Computed values

NiAs-type PtSn in P6₃/mmc, under biaxial strain of +1.6% in the (112̄0) plane, other dimensions fixed
functional: WC
density of states within about 0.2 eV of the Fermi level: 0.403 states/eV per atom
mean Fermi velocity: 9.101 10⁵ m/s
energy relative to the unstrained cell: 10.36 meV/atom
mean in-plane stress, positive in tension: 4.855 GPa

NiAu₂Ga intermetallic in Pmmm
functional: HSE06
volume: 15 Å³/atom

Co₂GeS₄ in I4̄2m
functional: TASK
largest spin moment on one atom: 2.015 μB

wolframite-type MgWO4 in P2/c, -0.8% biaxial strain in the (001) plane
functional: PBEsol
static permittivity: 14
lab value: unstrained MgWO4 (P2/c): static permittivity = 18 (298 K, eps22 component, 5-500 kHz)

SrCdOTe in P63mc, on the lattice of SrZnOTe
functional: HSE06
calculated band gap: 2.3 eV

Ac₄N₂Te₃ in C2/m
functional: r2SCAN
static permittivity: 20

NaAlAsH in P6₃mc, +2% uniaxial deformation along [112̄0]
functional: r2SCAN
energy relative to the unstrained cell: 2.121 meV/atom
uniaxial stress, positive in tension: 1.814 GPa

Cu₂CoIrS₄ (copper cobalt iridium sulfide) in Pm
functional: HSE06
remark: doubtful
highest zone-centre vibration of the computed cell: 447.5 cm⁻¹
energy of mixing from CuIrS2 and CuCoS2 in the P21/m structure: 10.15 meV/atom

MnHfF₆ (manganese hafnium fluoride) in R3̄
functional: HISS
volume: 17 Å³/atom

Sn2PbSi in I-42d, +2% uniaxial strain along [110], other dimensions held
functional: MACE-MPA-0 (machine-learned potential)
remark: without LO-TO splitting
top optical phonon: 239 cm-1

Al3As2P in P3m1
functional: PBEsol
remark: without LO-TO splitting
top optical phonon: 427 cm-1

Ti₄AlSiN₂ in P6̄m2
functional: PET-MAD-S 1.6 (machine-learned potential)
bulk modulus: 154 GPa

AlB₂N₃ in P4̄m2, +1.5% (001) biaxial strain
functional: r²SCAN+D3(BJ)
energy relative to the unstrained cell: 6.104 meV/atom
mean in-plane stress, positive in tension: 9.356 GPa

barium digermanide in P3̄m1
functional: GAM
remark: without LO-TO splitting
top optical phonon: 187 cm-1

ordered Mg₀.₅Zn₀.₅Se in R3̄m
functional: WC
volume: 20 Å³/atom

K₃Sc₃Se₂STe₃ in Cm, +0.8% uniaxial deformation along [100]
functional: PET-OMat-S (machine-learned potential)
volume: 29 Å³/atom

V2CuS4 in Imm2, at 20 GPa
functional: r2SCAN
remark: without LO-TO splitting
top optical phonon: 507 cm-1

ScRhAu₂ intermetallic in P4/mmm
functional: AM05
remark: doubtful
mean Fermi velocity: 4.512 10⁵ m/s

Co₄Ga₃Ge (cobalt gallium germanide) in P4/mmm
functional: PBEsol
bulk modulus: 193 GPa

silver bismuth ditelluride in R3̄m
functional: PET-OMAD-S (machine-learned potential)
volume: 28 Å³/atom
lab value: AgBiTe2 (P-3m1): volume = 29.89 Å³/atom (diffraction)

BaAlGaSe4 in Ama2, +3% uniaxial strain along [001], other dimensions held
functional: HSE06
calculated smallest direct gap: 3.490 eV

MgYSn2 in P4/mmm
functional: HSE06
energy of formation: -0.5 eV/atom

La₂MnSn intermetallic in R3m
functional: PBEsol+DMFT
remark: not the ground state
largest lasting moment of a d shell in the paramagnet: 3.610 μB
largest instantaneous moment of a d shell: 3.739 μB

Sc₄N₂O₃ in C2/m
functional: r2SCAN
calculated band gap: 2.3 eV

Pb₂GeSiS₈ in C2/m
functional: PBEsol
energy of formation: -0.1 eV/atom

CoBiTe (cobalt bismuth telluride) in Pmn2₁
functional: PBEsol
remark: without LO-TO splitting
top optical phonon: 241 cm-1

MgRhCu₂ intermetallic in I4/mmm
functional: MACE-MPA-0 (machine-learned potential)
remark: doubtful: it relaxed to a cell whose proportions differ from the given one's by over 8%; without LO-TO splitting
top optical phonon: 294 cm-1

HfRuN (hafnium ruthenium nitride) in P4/nmm
functional: PBEsol
density of states within about 0.2 eV of the Fermi level: 0.688 states/eV per atom
shear modulus (Hill average): 155.9 GPa
Young's modulus (Hill average): 394.5 GPa
elastic constant C11: 479.4 GPa
elastic constant C12: 221.1 GPa
elastic constant C13: 165.7 GPa

Li₂BaTiO₄ (lithium barium titanium oxide) in I4̄2m, +0.75% uniaxial deformation along [001]
functional: HSE06
calculated smallest direct gap: 6.227 eV

Ba₃SrZn₂As₂Sb₂ in Pm
functional: rev-vdW-DF2
remark: doubtful: it includes the strain energy of another functional's geometry
energy of formation: -0.9 eV/atom

Hf₂PtS₄Se₂ in P3m1
functional: r²SCAN+D3(BJ)
energy of formation: -1.4 eV/atom

LiCaCoH6 in F-43m
functional: LDA
remark: without LO-TO splitting
top optical phonon: 1926 cm-1